Computed values

BaSb2 (space group P21/m), +1.2% uniaxial strain along [001]
functional: PET-MAD-S 1.6 (machine-learned potential)
remark: doubtful: it relaxed to a cell whose proportions differ from the given one's by over 8%
cell volume per atom: 36 Å^3/atom

ReSTe (space group R3m), +2% biaxial strain in the (0001) plane
functional: r²SCAN+D3(BJ)
cell volume per atom: 21 Å^3/atom
experiment: unstrained ReSTe (F-43m): volume = 21.19 Å³/atom (diffraction)